DFT results

tetragonal HfSnO4 (No. 115)
functional: PBE
mass per unit volume: 8.564 g/cm3
mean nearest-neighbour distance: 2.047 angstrom
lattice parameter a: 3.593 angstrom
lattice constant c: 5.424 angstrom
mean bond length between the Sn site and its 4 nearest neighbours: 2.056 angstrom

monoclinic ordered HfSnS3.5Te0.5 (No. 8)
functional: PBEsol
atomic volume: 24 Å³ per atom

trigonal GaAl2As3 (No. 156)
functional: GW (G₀W₀@PBE)
computed direct band gap: 1.963 eV

wurtzite indium mononitride (No. 186), +1.5% shear, axes [11-20] and [0001]
functional: PBE+D3(BJ)
remark: without LO-TO splitting
ω_max(Γ): 541 1/cm
measured: InN (F-43m): highest zone-centre phonon 457 cm⁻¹ (film, Raman scattering)

cubic LaB6 (lanthanum hexaboride) (No. 221)
functional: rSCAN
mean density of states in a window of roughly ±0.2 eV centred on EF: 0.124 states/eV per atom

In5S5Cl (P21/m), +0.75% biaxial strain in the (001) plane
functional: HSE06@PBE
computed E_gap: 1.9 eV

HfTi2VO8 (Cmm2)
functional: rSCAN
net magnetic moment μ: 0.1 μB/atom

Ga2AlN3 (P3m1), -1.2% biaxial strain in the (10-10) plane
functional: PBE
atomic volume: 11 Å³ per atom

monoclinic Hf2TiN3 (No. 12), Immm configuration
functional: rVV10
mean density of states in a window of roughly ±0.4 eV centred on EF: 0.386 states/eV per atom

W4N3 (I4/mmm), at 4 GPa
functional: r2SCAN
lattice parameter a: 4.232 angstrom
lattice constant c: 8.628 angstrom
mass per unit volume: 16.71 g/cm3
mean nearest-neighbour distance: 2.124 angstrom
shortest N–neighbor distance in the first coordination shell: 2.116 angstrom
distance from N to its farthest first-shell neighbor: 2.157 angstrom

La2PbSnO6 (R-3)
functional: mBJ
hole eff. mass (directional harmonic avg.): 2.132 m_e

monoclinic Hf2TiVN4 (No. 10)
functional: PBE
lattice parameter a: 5.319 angstrom
length of lattice vector b: 3.131 angstrom
lattice constant c: 5.418 angstrom
mass per unit volume: 10.01 g/cm3
mean nearest-neighbour distance: 2.183 angstrom
∠(a, c) of the conventional cell: 109.8 °

LuIn3 (Pm-3m), -1.2% biaxial strain in the (001) plane
functional: LDA
remark: doubtful
average band velocity magnitude at EF: 7.203 10⁵ m/s

Nb3W3Co6Ni (Cm)
functional: LDA
computed E_gap: 0.0 eV

rutile MgF2 (P42/mnm), +0.8% biaxial strain in the (001) plane
functional: PBE
atomic volume: 11 Å³ per atom
measured: unstrained MgF2 (P42/mnm): volume 10.87 Å³/atom (diffraction)

orthorhombic PtAuCu2Zn4 (No. 47), lattice parameters set to CoAuCu2Zn4 values
functional: PBEsol
mean nearest-neighbour distance: 2.560 angstrom
mean bond length between the Pt site and its 12 nearest neighbours: 2.654 angstrom

trigonal ordered KGaS0.25Se1.75 (No. 156)
functional: PBE+D3(BJ)
E_f: -0.1 eV per atom

trigonal PdTe2 (palladium ditelluride) (No. 164), -2% (0001) biaxial strain
functional: PBE
strain perpendicular to the (0001) plane: 2.230 %

orthorhombic MnSiN2 (manganese silicon nitride) (No. 33), -1% (010) biaxial strain
functional: r2SCAN
me*: 2.81 m_e

CaCu5-type YCu5 (No. 191)
functional: r2SCAN
lattice parameter a: 5.009 angstrom
lattice constant c: 4.029 angstrom
mass per unit volume: 7.714 g/cm3
mean nearest-neighbour distance: 2.548 angstrom
shortest Y–neighbor distance in the first coordination shell: 2.892 angstrom
distance from Y to its farthest first-shell neighbor: 3.214 angstrom
measured: a = 5.005, c = 4.097 Å (diffraction)

tetragonal PbRu2ZrO6 (No. 123)
functional: MACE-MPA-0 (machine-learned potential)
E_f: -1.3 eV per atom

trigonal RuNiBi2 (No. 164), +0.8% (0001) biaxial strain
functional: PBE
strain perpendicular to the (0001) plane: -0.714 %

monoclinic ZrTa2C3 (No. 12), C2/m configuration, 44% heteroatomic pairs
functional: PBEsol
E_f: -0.8 eV per atom

B32 lithium aluminide
functional: PBEsol
mean density of states in a window of roughly ±0.2 eV centred on EF: 0.183 states/eV per atom
average band velocity magnitude at EF: 5.404 10⁵ m/s
direction-averaged ωp: 3.041 eV
orientationally averaged ρλ figure of merit: 30.82 10⁻¹⁶ Ω m²

rhombohedral FeCl2 (iron dichloride) (No. 166)
functional: LDA
atomic volume: 19 Å³ per atom
measured: volume 21.91 Å³/atom (diffraction)

KLaHfTiO6 (F-43m)
functional: LAK
remark: doubtful
hole eff. mass (directional harmonic avg.): 1.349 m_e

cubic Li2AgIn (No. 216)
functional: PBEsol
atomic volume: 17 Å³ per atom
measured: volume 17.74 Å³/atom (diffraction)

trigonal SnZnO2 (No. 156)
functional: SevenNet-0 (machine-learned potential)
softest optical mode frequency at q = 0 (negative if unstable): 52.26 1/cm

Ba2ZrTiO6 (P4/mmm), +3% biaxial strain in the (100) plane, other dimensions held
functional: PBE
mean in-plane stress (negative in compression): 9.612 GPa

monoclinic CaCH2S3Cl (No. 12)
functional: r2SCAN
me*: 0.70 m_e

trigonal GeBi2Sb2Te7 (No. 164), -2.4% (0001) biaxial strain
functional: HSE06@PBE
computed E_gap: 0.4 eV

monoclinic Pb2LaTaO6 (No. 12), lattice parameters set to Ba2LaTaO6 values
functional: revPBE
hole eff. mass (directional harmonic avg.): 0.900 m_e